trigonal NbLiO₃, -0.5% uniaxial strain along [1-100] | HSE06@PBE | computed band gap: 5.45 eV [measured: unstrained NbLiO3 (trigonal, R3c): band gap = 4.2 eV (single crystal)]
rock-salt CdO | DFT-PBEsol | volume: 13.0 Å³/atom [measured: volume = 12.94 Å³/atom (diffraction)]